Simulation summary

| formula | symmetry | case | theory | result | experiment |
|---|---|---|---|---|---|
| triple perovskite barium cobalt niobate | - | under +6.75% shear between [0001] and [11-20] | AM05 | density of states within about 0.4 eV of the Fermi level 0.237 states/eV per atom; spin polarisation near the Fermi level -85.91 %; largest spin moment on one atom 2.526 μB | unstrained Ba3CoNb2O9 (P-3m1): ordered moment 0.97 μB (for Co, 0.24 K, neutron powder diffraction) |
| Y3ScPt4Ag4 | Cm | [100] axis strained uniaxially by +2.4% | r2SCAN | longest distance from Y to its first shell of neighbours 3.274 Å; mean transverse strain -0.983 % | - |
| Fe2Co9Cu | P4/mmm | - | PBEsol | net moment 1.65 μB per atom | - |
| LiGa3 | Pm-3m | - | HISS | volume 16.0 Å³ per atom | - |
| ordered Ga0.4Al0.6P | Cm | [100] axis strained uniaxially by +1.5% | r2SCAN | median energy of the optical transitions 5.083 eV; energy relative to the unstrained cell 2.193 meV/atom; uniaxial stress, positive in tension 2.349 GPa | - |
| Ti3As | Pm-3n | - | r2SCAN | volume 15.7 Å³ per atom | - |
| Sc3Sn | Pm-3m | - | r2SCAN | density 4.578 g/cm³; mean distance to the nearest neighbour 3.192 Å; lattice constant a 4.514 Å; mean distance from the Sc site to its 12 nearest neighbours 3.192 Å | - |
| W5MoN6 | P3m1 | -2% equibiaxial strain in (0001) | r2SCAN+SOC | density of states within about 0.4 eV of the Fermi level 0.613 states/eV per atom | - |